Simulation summary

HSE03 predicts that monoclinic Sn5Si3Ge2 [Cm] has a volume of 27.7 Å³/atom.
SevenNet-l3i5 (machine-learned potential) gives MgCdZnSe2S [P1] (P1 order with 56% unlike pairs) a volume of 25.5 Å³/atom.
r2SCAN gives BaGe4O9 [P321] (+1.6% biaxial strain in the (11-20) plane) a volume of 13.6 Å³/atom. Experiment gives unstrained BaGe4O9 (P3) a volume of 13.17 Å³/atom (diffraction).
r2SCAN predicts that orthorhombic PtZn7Ag [Fmm2] has a volume of 14.4 Å³/atom.
LDA predicts that hexagonal YTlSeTe [P-6m2] has a volume of 29.0 Å³/atom.
optPBE-vdW predicts that AuSnSb [P4222] has a volume of 27.2 Å³/atom.
HSE06+D3 gives SnBiSe3 [R-3] (+0.8% biaxial strain in the (0001) plane) a volume of 30.2 Å³/atom.
r2SCAN predicts that monoclinic CoRuHf3Si4 [Cm] has a volume of 15.4 Å³/atom.
PBEsol gives Ni2AgRu4 [Imm2] a volume of 13.0 Å³/atom.
r2SCAN+D3(BJ) gives C4H12Br2CuN20 [P4nc] a volume of 10.6 Å³/atom.
HSE06+D3 predicts that triclinic C8H9NOS [P-1] (at a pressure of 3 GPa) has a volume of 8.5 Å³/atom. Measurements on C8H9NOS (P-1) at ambient pressure find a volume of 10.35 Å³/atom (223 K, diffraction).
HSE06 gives trigonal Hg3Zn3S4Se2 [P3m1] (uniaxial strain ∥ [11-20]: +0.75%) a volume of 24.1 Å³/atom.
r2SCAN gives cubic TiNb15 [Pm-3m] (under biaxial strain of +1.6% in the (110) plane) a volume of 18.1 Å³/atom.
rev-vdW-DF2 predicts that AgC4N3 [Ima2] has a volume of 15.3 Å³/atom.
MACE-MPA-0 (machine-learned potential) gives Al2AsSb [Aem2] a volume of 26.3 Å³/atom.
r2SCAN predicts that hexagonal NbTaIr6 [P-6m2] has a volume of 14.9 Å³/atom.
PBEsol gives Co3Pt4Cu5 [P3m1] (-0.75% uniaxial strain along [11-20]) a volume of 12.6 Å³/atom.
PET-OMAD-S (machine-learned potential) predicts that tetragonal WV4 [I4/m] (under biaxial strain of +2% in the (001) plane) has a volume of 13.7 Å³/atom.
PBEsol predicts that chalcopyrite copper aluminum ditelluride (uniaxial strain ∥ [100]: -1.6%) has a volume of 26.8 Å³/atom.
PBEsol gives MgSn2As2 [Cmc21] (+1% uniaxial strain along [100]) a volume of 23.9 Å³/atom.
r2SCAN gives VWSiC3 [P3m1] a volume of 11.5 Å³/atom.
HSE06 gives cubic cesium fluorosilicate (Cs2SiF6) [Fm-3m] (under biaxial strain of -1% in the (111) plane) a volume of 20.1 Å³/atom. Measurements on unstrained Cs2SiF6 (Fm-3m) find a volume of 19.52 Å³/atom (diffraction).
PBEsol predicts that cubic InSn2TaO6 [Fm-3m] has a volume of 13.6 Å³/atom.
r2SCAN gives tetragonal SrPbSn2O6 [P4_2/mcm] a volume of 13.4 Å³/atom.
r2SCAN+D3(BJ)-ATM predicts that C6H8N2O2 [P21/c] (at 1.5 GPa) has a volume of 7.8 Å³/atom. Experimentally, C6H8N2O2 (P21/c) at ambient pressure has a volume of 8.64 Å³/atom (173 K, diffraction).
optB88-vdW predicts that orthorhombic MgZn3Se2Te2 [Pmm2] has a volume of 28.1 Å³/atom.
PET-OMat-S (machine-learned potential) gives tetragonal Zr3Au5 [P4/mmm] a volume of 19.4 Å³/atom.
LDA predicts that tetragonal MgPbBi2 [P4/mmm] has a volume of 27.5 Å³/atom.
SevenNet-0 (machine-learned potential) gives orthorhombic CaMn2O5 [Pmmn] a volume of 10.8 Å³/atom.
PET-MAD-S 1.6 (machine-learned potential) predicts that tetragonal K2SrTa2O7 [I4/mmm] (uniaxial strain ∥ [110]: -1%) has a volume of 14.3 Å³/atom. When unstrained K2SrTa2O7 (I4/mmm) is measured, the volume is 14.42 Å³/atom (diffraction).
BEEF-vdW predicts that tetragonal TiGeSe [P4/nmm] (uniaxial strain ∥ [100]: -0.5%) has a volume of 17.4 Å³/atom.
PBEsol predicts that monoclinic yttrium disilicide (YSi2) [C2/m] has a volume of 19.2 Å³/atom. In experiments on YSi2 (P6/mmm), the volume is 17.53 Å³/atom (diffraction).